Calculated properties

| compound | space group | system | theory | remark | result | experiment |
|---|---|---|---|---|---|---|
| SiC | Imm2 | - | r²SCAN | - | formation energy 0.36 eV/atom | SiC (F-43m): formation enthalpy = -0.379 eV per atom (give or take 0.033, at 298 K) |
| Mg4TiSiO8 | F-43m | - | DFT-LDA | - | volume 9.8 Å³/atom | - |
| orthorhombic PtSiS | #29 | - | r²SCAN | - | formation energy -0.84 eV/atom | - |
| NbRu5 | Cmmm | - | MACE-MPA-0 (machine-learned potential) | without LO-TO splitting | highest zone-center phonon 195 cm-1 | - |
| rhombohedral Hg₂Cd₃SSe₄ | #160 | - | HISS | - | volume 27.9 Å³/atom | - |
| monoclinic FeCa₂N₂ | #12 | - | r²SCAN | not the ground state | volume 15.2 Å³/atom | - |
| monoclinic Al₂ZnGeN₄ | #6 | - | r²SCAN | - | static dielectric constant 9.1 | - |
| rhombohedral AuSr₂P | #160 | - | GGA-PBEsol | - | lowest optical phonon at the zone centre (negative if imaginary) 60.81 cm⁻¹; mean lattice thermal conductivity at 300 K 1.021 W/(m K); lattice thermal conductivity across the c axis at 300 K 1.105 W/(m K); lattice thermal conductivity along the c axis at 300 K 0.854 W/(m K); mean lattice thermal conductivity at 300 K with a single isotope of each element 1.022 W/(m K) | - |
| rhombohedral Ga₂TeSe | #160 | +1.5% equibiaxial strain in (0001) | HSE06+D3 | - | strain normal to the (0001) plane -2.186 % | - |
| tetragonal Sn₂Ni₅MnN₂ | #139 | - | WC | doubtful: it includes the strain energy of another functional's geometry | energy of mixing from Mn3SnN and Ni3SnN in the Pm-3m structure -48.61 meV/atom | - |
| orthorhombic B₃As₂Sb | #44 | +1.2% equibiaxial strain in (010) | HSE | - | computed smallest direct gap 2.061 eV | - |
| trigonal TlMgO₆I | #149 | - | MACE-MPA-0 (machine-learned potential) | without LO-TO splitting | highest zone-center phonon 630 cm-1 | - |
| ZrVP | P-62m | on the lattice of ZrMoP | AM05 | - | magnetic moment 0.24 μB/atom | - |
| MgZn4Se5 | R-3m | - | DFT-LDA | - | computed band gap 0.00 eV | - |
| trigonal GaAsSiTe | #156 | - | PBEsol on HSE06 bands + spin-orbit coupling | - | electron mobility at 300 K (mean over directions) 354.0 cm²/(V s); electron mobility at 300 K (in the basal plane) 406.9 cm²/(V s); electron mobility at 300 K (along c) 248.2 cm²/(V s); hole mobility at 300 K (mean over directions) 534.6 cm²/(V s); hole mobility at 300 K (in the basal plane) 277.0 cm²/(V s); hole mobility at 300 K (along c) 1050 cm²/(V s) | - |
| monoclinic Sc₂GaBP₄ | #6 | - | PET-OMat-S (machine-learned potential) | - | volume 17.4 Å³/atom | - |